Co2CaO4 in P-1, #2, lattice parameters set to CaMn2O4 values | DFT (PBE) | magnetic moment 0.00 μB/atom
double perovskite MoZnBa2O6 | HSE06 hybrid DFT | calculated smallest direct gap 3.587 eV
CrPd3 in R-3m, on the lattice of CrNi3 | r2SCAN meta-GGA | density of states within about 0.2 eV of the Fermi level 0.813 states/eV per atom | mean Fermi velocity 4.729 10⁵ m/s
Au2Li in P6/mmm, #191 | PBE+D3(BJ) | density of states within about 0.2 eV of the Fermi level 0.258 states/eV per atom | mean Fermi velocity 11.92 10⁵ m/s
MnP-type PtGe | DFT (PBEsol) | lowest optical phonon at the zone centre (negative if imaginary) 48.41 cm⁻¹
VNiSbO6 in Cc, #9 | DFT (PBEsol) (remark: not the ground state) | magnetic moment 0.22 μB/atom
NiPtTe2 in P-3m1, #164 | r2SCAN meta-GGA | density of states within about 0.2 eV of the Fermi level 0.623 states/eV per atom
CaZnCl4, sheet | r2SCAN+D3(BJ) | electron affinity 3.33 eV
MoNi in P4/mmm, #123 | rSCAN | volume 12.9 Å³/atom
NbHfSrPbO6 in F-43m, #216 | WC | formation energy -2.82 eV/atom
NbTaO5 in Pm, #6, (001)-plane biaxial strain: -0.8% | DFT (PBEsol) | volume 13.6 Å³/atom
brucite-type H2CdO2, ε_[0001] = -1%, uniaxial | MACE-MPA-0+D3(BJ) (machine-learned potential) (remark: without LO-TO splitting) | highest zone-center phonon 3714 cm-1 [expt.: unstrained H2CdO2 (P-3m1): highest zone-centre phonon = 3607 cm⁻¹ (powder, infrared absorption)]
SnSi2 in I4_1/amd, #141 | PW91 (remark: doubtful) | density of states within about 0.2 eV of the Fermi level 0.338 states/eV per atom
Ga4P3Sb in Amm2 | LAK | volume 23.3 Å³/atom
Ca2PCl in P3m1 | HSE06@PBE | calculated smallest direct gap 2.760 eV
FeCdBaH6 in F-43m, #216 | DFT (PBE) (remark: doubtful) | hole mass (harmonic mean over directions) 7.236 m_e
ZnCoOSe in P3m1, #156 | CHGNet 0.3.0 (machine-learned potential) | lowest optical phonon at the zone centre (negative if imaginary) 62.29 cm⁻¹
α-quartz SiO2 in P3221, -1.5% biaxial strain in the (0001) plane | non-SCC DFTB (tight binding) | volume 11.9 Å³/atom [expt.: unstrained SiO2 (P3121): volume = 12.56 Å³/atom (diffraction)]
delta1-MoN | DFT (PBEsol) | lowest optical phonon at the zone centre (negative if imaginary) 506.2 cm⁻¹
Mg4ZrN4 in P-43m | DFT (PBEsol) | mean electronic relative permittivity 5.948 | long-wavelength refractive index (mean over directions) 2.439 | birefringence (extraordinary less ordinary index) 0.000
Ti2SrBaO6 in Pm, #6, ε_[010] = +0.75%, uniaxial | MS2 (remark: doubtful: the cells may differ in a second way, such as a distortion that only some of them made, so their differences needn't come from the stated change) | calculated smallest direct gap 2.524 eV [expt.: Ti2SrBaO6 (alloy, Pm-3m): smallest direct gap = 3.96 eV (film, optical transmittance)]
Cr2K3CsF12 in P-4m2, #115 | PBE+U | formation energy -2.97 eV/atom
SrPSe3 in P2_1/c, #14, (001)-plane biaxial strain: -0.75% | PET-MAD-S 1.6 (machine-learned potential) | volume 27.1 Å³/atom [expt.: unstrained SrPSe3 (P21/c): volume = 26.68 Å³/atom (diffraction)]
Mg2CaSb2 in P-3m1, #164 | LDA (VWN) | electron effective mass 0.29 m_e